Computed values

Calculations on Cl6InK2Pu in P21/c, no. 14 with HSE yield a computed energy gap of 3.1 eV.
With r²SCAN, we obtain for Ag3Mg4Sn in R-3m, no. 166 a resistivity × MFP, worst axis of 12.8 ×10⁻¹⁶ Ω m².
With r²SCAN, we obtain for Sc3RhN in Cmcm (remark: elastically unstable) a stiffness matrix element C11 of 219 GPa, a stiffness matrix element C12 of 79.2 GPa, a stiffness matrix element C13 of 79.2 GPa, a stiffness matrix element C22 of 221 GPa, a stiffness matrix element C23 of 94.2 GPa and a stiffness matrix element C33 of 222 GPa.
Calculations on CuZnZr2 in P4/mmm, no. 123 with r²SCAN yield a stiffness matrix element C11 of 138 GPa, a stiffness matrix element C12 of 110 GPa, a stiffness matrix element C13 of 109 GPa, a stiffness matrix element C33 of 132 GPa, a stiffness matrix element C44 of 44.8 GPa and a stiffness matrix element C66 of 44.2 GPa.
Calculations on C5H8IN3 in P21/c, no. 14 with r²SCAN+rVV10 yield a ΔEf of -0.1 eV atom⁻¹.
With r²SCAN, we obtain for PRhS in Pca21, no. 29 a B/G of 1.51, a longitudinal wave velocity of 7.28 km/s, a S-wave velocity VS of 4.32 km/s, a vm of 4.79 km/s, a Debye temp. of 576 K and a minimum lattice contribution to the thermal conductivity of 1.4 W/(m·K).
Calculations on B3Ge in Imma, no. 74 with r²SCAN yield an energy offset between the first and second valence bands of 0.00 eV.
Experiment gives Bi4Br2O5 (monoclinic, P21) a band gap of 2.27 eV (powder, nanostructure, UV-Vis diffuse reflectance). With HSE, we obtain for Bi4Br2O5 in P21, no. 4 a computed direct gap Eg^dir of 3.75 eV, a computed Eg (with SOC) of 3.29 eV and a computed SOC-corrected minimum direct gap of 3.35 eV.